Simulation summary

We ran GGA-PBEsol on Nb5P6 (space group P63/mcm) ((0001) biaxial strain, ε = +0.75%) and found that its volume is 16.5 Å³/atom.
We ran GGA-PBEsol on W2CoNi (space group P4/mmm) (remark: not the ground state) and found that its volume is 13.0 Å³/atom.
When wurtzite ZnTe (space group P63mc) (+1.5% biaxial strain in the (0001) plane) is calculated with PET-MAD-S 1.6 (machine-learned potential), the volume is 29.2 Å³/atom. In the lab, unstrained ZnTe (P63mc) shows a volume of 27.59 Å³/atom (diffraction).
When ordered ZnS0.5Se0.5 (space group P3m1) ((0001) biaxial strain, ε = +2.4%) is calculated with LDA, the volume is 20.9 Å³/atom.
When TaNbC2 (space group R-3m) (+1.5% biaxial strain in the (0001) plane) is calculated with GGA-PBE, the volume is 11.5 Å³/atom.
We ran PET-OMAD-S (machine-learned potential) on NbW2CN2 (space group P-6m2) and found that its volume is 10.4 Å³/atom.
When NbZr2O6 (space group I4/mmm) ((110) biaxial strain, ε = +2.4%) is calculated with GGA-PBEsol, the volume is 11.0 Å³/atom.
We ran PBE+D3 on MgZnBiI (space group P3m1) and found that its volume is 35.8 Å³/atom.
We ran GGA-PBE on KYAg8 (space group C2/m) ((001) biaxial strain, ε = -4.5%) and found that its volume is 22.7 Å³/atom.
When NaCl-type lutetium monosulfide is calculated with r²SCAN, the volume is 19.1 Å³/atom. Experimentally, it has a volume of 19.21 Å³/atom (diffraction).
When Hg3SeTe2 (space group Imm2) is calculated with GGA-PBEsol, the volume is 32.7 Å³/atom.
When ordered W0.25Mo0.75N (space group P-3m1) (+2% [1-100] uniaxial strain) is calculated with GGA-PBE, the volume is 10.2 Å³/atom.